Simulation summary

formula & space group & case & theory & volume [Å³/atom] & expt. \\
\hline
rhombohedral Pt9Ca5B2 & #166 & - & GGA-PBE & 17.8 & - \\
monoclinic Nb3Ba2RbO10 & #8 & - & r²SCAN & 15.0 & - \\
RbGaH2 & I41/amd & - & r²SCAN & 19.4 & RbGaH2 (Pnma): volume = 19.94 Å³/atom (298 K, diffraction) \\
B2 tin monotelluride & - & - & HSEsol & 27.1 & SnTe (Fm-3m): volume = 31.11 Å³/atom (diffraction) \\
wurtzite cobalt monoxide & - & - & r2SCAN+U+rVV10 & 11.8 & CoO (Fm-3m): volume = 9.71 Å³/atom (diffraction) \\
triclinic NbNa7SiSe8 & #1 & - & HSE & 27.5 & - \\
monoclinic barium calcium tungsten oxide & #12 & - & r2SCANh & 14.8 & Ba2CaWO6 (I4/m): volume = 14.76 Å³/atom (diffraction) \\
orthorhombic Pb2RbClF4 & #38 & - & HSEsol & 21.4 & - \\
coulsonite (V2FeO4) & - & - & GGA-PBE & 10.6 & volume = 10.79 Å³/atom (diffraction) \\
monoclinic Ti4C2N & #12 & - & r²SCAN & 11.3 & - \\
monoclinic Ru4Nb5Zr & #10 & nonmagnetic calculation & r²SCAN & 16.4 & - \\
orthorhombic ZnAgKS2 & #67 & - & r2SCAN+rVV10 & 23.6 & - \\
orthorhombic TlCdK & #74 & - & r²SCAN & 31.3 & - \\
tetragonal RuBa2O5 & #123 & - & r²SCAN & 16.6 & - \\
Zr5S9Cl2 & C2/m & - & r2SCAN+rVV10 & 23.9 & - \\
tetragonal Ni2Mg15 & #139 & - & r²SCAN & 20.8 & - \\